Simulation summary

WC predicts that TiNbMo$_{2}$O$_{6}$ [R3, #146] (remark: doubtful: it includes the strain energy of another functional's geometry) has a formation energy per atom of -2.31 eV per atom.

DFT-HSE06 gives Ga$_{2}$Al$_{2}$PSb$_{2}$As [C2, #5] a volume per atom of 25.1 Å3/atom.

DFT-PBEsol predicts that SrCaZnTe$_{3}$ [Cmcm, #63] has a mean clamped-ion dielectric constant of 7.691 and a direction-averaged n(0) of 2.773.

vdW-DF3-opt1 predicts that Ti$_{5}$WZn$_{2}$ [I4/mmm, #139] has a volume per atom of 15.5 Å3/atom.

DFT-r2SCAN predicts that SrRhGe$_{3}$ [I4mm, #107] has a volume per atom of 20.1 Å3/atom.

DFT-HSE06 gives Sc3Pt2Au [P4/mmm] a formation energy per atom of -1.21 eV per atom.

r2SCAN+rVV10 gives Mg$_{3}$Mn$_{2}$HgS$_{6}$ [P3m1, #156] (remark: not the ground state) a hole conductivity effective mass (directional harmonic mean) of 0.648 mₑ and a maximum local spin moment of 4.422 Bohr magnetons.

PET-OMat-S (machine-learned potential) predicts that LiCu$_{2}$VS$_{4}$ [P-42m, #111] has a volume per atom of 21.6 Å3/atom.

DFT-r2SCAN gives BaCa$_{2}$SeO$_{6}$ [R-3, #148] (under biaxial strain of +1% in the (0001) plane) a volume per atom of 14.4 Å3/atom.

DFT-PBEsol predicts that Sr$_{4}$Ir$_{4}$CdInSi$_{2}$ [I4mm, #107] has a volume per atom of 23.7 Å3/atom.

PET-OMAD-S (machine-learned potential) gives K$_{4}$IBrCl$_{2}$F$_{4}$ [Amm2, #38] (under biaxial strain of -4.5% in the (001) plane) a strain energy per atom of 9.231 meV atom⁻¹ and an average of the two in-plane principal stresses (tension taken as positive) of -1.348 GPa.

HISS+SOC gives KAuCl2 [P63/mmc] a lowest ω$_{opt}$(Γ) (< 0 if imaginary) of 11.61 cm-1.

r2SCAN+D3(BJ) predicts that YLu2F3Br6 [C2/m] has a volume per atom of 27.7 Å3/atom.

DFT-r2SCAN predicts that Ag2CdZn3AlGaS8 [P1] has a volume per atom of 21.2 Å3/atom.

DFT-PBEsol gives Sc$_{3}$InY$_{2}$N$_{6}$ [Pmmm, #47] (remark: without LO-TO splitting) a highest phonon wavenumber at q = 0 (without LO–TO splitting) of 616 cm-1.

Stillinger-Weber (force field) gives Hg$_{3}$S$_{2}$Te [P3m1, #156] (remark: without LO-TO splitting) a highest phonon wavenumber at q = 0 (without LO–TO splitting) of 338 cm-1.

AM05 predicts that YGaCu$_{2}$Te$_{4}$ [P2/m, #10] (remark: doubtful: it includes the strain energy of another functional's geometry) has a formation energy per atom of -0.42 eV per atom.

HSEsol gives Nb$_{3}$Mo$_{3}$RuIr [Pmm2, #25] a mean density of states in a window of roughly ±0.2 eV centred on E$_{F}$ of 0.727 states/eV per atom.

DFT-HSE06 gives Ni$_{5}$Al$_{3}$ [Cmmm, #65] (under biaxial strain of +1% in the (100) plane) (remark: without LO-TO splitting) a highest phonon wavenumber at q = 0 (without LO–TO splitting) of 401 cm-1.

DFT-PBEsol gives PtIn2 [Fm-3m] (+1.5% shear strain between [110] and [001]) (remark: without LO-TO splitting) a highest phonon wavenumber at q = 0 (without LO–TO splitting) of 141 cm-1.

TM predicts that Ba$_{6}$Se$_{3}$Te$_{2}$S [C2/m, #12] has a volume per atom of 37.6 Å3/atom.

EAM (force field) predicts that Au$_{5}$Pb [R32, #155] has a volume per atom of 19.1 Å3/atom.

DFT-HSE06 gives Ir$_{2}$B [Pnnm, #58] a computed band gap E$_{g}$ of 0.00 eV.

DFT-r2SCAN predicts that Cd$_{2}$Si [Fm-3m, #225] has a lowest ω$_{opt}$(Γ) (< 0 if imaginary) of 101.2 cm-1.

HSE06+D3 gives PtS$_{2}$Cl$_{2}$ [C2/m, #12] (+1.6% [010] uniaxial strain) (remark: without LO-TO splitting) a highest phonon wavenumber at q = 0 (without LO–TO splitting) of 490 cm-1.

OFR2 gives SiGe$_{4}$C [P3m1, #156] (+1.5% [1-100] uniaxial strain) a mean density of states in a window of roughly ±0.2 eV centred on E$_{F}$ of 0.078 states/eV per atom.

DFT-PBEsol gives CdZn$_{3}$O$_{4}$ [P-4m2, #115] (-0.5% [001] uniaxial strain) a computed E$_{g}$^dir of 0.194 eV. Experiment gives CdZn3O4 (alloy, P63mc) a band gap of 2.46 eV (film, near-band-edge luminescence).

DFT-PBEsol gives CdHfSb [P4/nmm, #129] a compression modulus of 84 GPa.

PET-OMat-S (machine-learned potential) gives Zr$_{2}$RuRh [Fm-3m, #225] a compression modulus of 169 GPa.

vdW-DF3-opt1 predicts that MgZn3S2SeTe [Pm] has a hole conductivity effective mass (directional harmonic mean) of 0.422 mₑ and a mixing energy relative to Zn$_{4}$S$_{2}$SeTe and Mg$_{4}$S$_{2}$SeTe in the Pm structure of 40.33 meV atom⁻¹.

r2SCAN+D3(BJ) predicts that Hg$_{4}$SeTe$_{3}$ [P3m1, #156] has a formation energy per atom of -0.17 eV per atom.

DFT-PBEsol gives Cu$_{2}$HgSnSe$_{3}$Te [Cm, #8] a formation energy per atom of -0.21 eV per atom.